Ba₂AlF₇ in P4₂/m
functional: HSE06
calculated band gap Eg: 8.64 eV

BeAl2O4 in Fd-3m
functional: HSE06
calculated band gap Eg: 8.64 eV
lab value: BeAl2O4 (Pnma): band gap = 9.0 eV (single crystal, 300 K, estimate from VUV reflection and luminescence excitation spectra)

K₂MnTe₂ in Ibam
functional: r²SCAN
calculated band gap Eg: 2.69 eV

La₂Co₂Br in P-6m2
functional: r²SCAN
calculated band gap Eg: 0.00 eV

Ba₂InO₃Br in P4/nmm
functional: HSE06
calculated band gap Eg: 3.26 eV

K2MnCl6 in Fm-3m
functional: r2SCAN+U
calculated band gap Eg: 1.10 eV

BaLaMgO₂(BO₃) in P4bm
functional: r²SCAN
calculated band gap Eg: 4.46 eV

Cs₂MnCl₄ (cesium tetrachloromanganate(II)) in I4/mmm
functional: r2SCAN+U+rVV10
calculated band gap Eg: 4.66 eV

Mn2NiSn in F-43m
functional: r²SCAN
calculated band gap Eg: 0.00 eV

BaMgGeO₄ in I-4
functional: r²SCAN
calculated band gap Eg: 4.58 eV

calcite-type aluminum orthoborate
functional: r²SCAN
calculated band gap Eg: 6.85 eV

CsLi2Cl3 in Immm
functional: r²SCAN
calculated band gap Eg: 6.18 eV

Zn₂Co₃Se₅ in I-4m2
functional: r²SCAN
calculated band gap Eg: 1.11 eV

MnNiAl in P4/mmm
functional: r²SCAN
calculated band gap Eg: 0.00 eV

Cr₃WO₆ in R-3
functional: r2SCAN+U
calculated band gap Eg: 2.13 eV

SrGeO₄H₂ in I-42d
functional: HSE06
calculated band gap Eg: 6.16 eV

LiCl in F-43m
functional: r²SCAN
calculated band gap Eg: 6.71 eV
lab value: LiCl (Fm-3m): band gap = 9.5 eV (approximate, exciton absorption not clearly separated, optical absorption)

MnCl (manganese monochloride) in Pm-3m
functional: r2SCANh
calculated band gap Eg: 0.00 eV

BaSrB₂O₅ in P4/nbm
functional: DD-r2SCANH with spin-orbit coupling
calculated band gap Eg: 7.77 eV

tetragonal strontium hafnate
functional: HSE06
calculated band gap Eg: 5.72 eV
lab value: SrHfO3 (cubic perovskite, Pm-3m): band gap = 6.1 eV

RbFe₂F₆ in P4₂/mmc
functional: r2SCAN+U
calculated band gap Eg: 0.96 eV

SrSi(BO₃)₂ in I-42d
functional: HSE06
calculated band gap Eg: 6.82 eV

ZrNi₄Be in P6/mmm
functional: r²SCAN
calculated band gap Eg: 0.00 eV

Mn₅Ni₈Cu₃Ga₄ in I4mm
functional: r²SCAN
calculated band gap Eg: 0.00 eV

Li₂HfO₃ (lithium hafnate) in C2/c
functional: r²SCAN
calculated band gap Eg: 4.93 eV

Sr3AlO4F in I4/mcm
functional: HSE06
calculated band gap Eg: 5.92 eV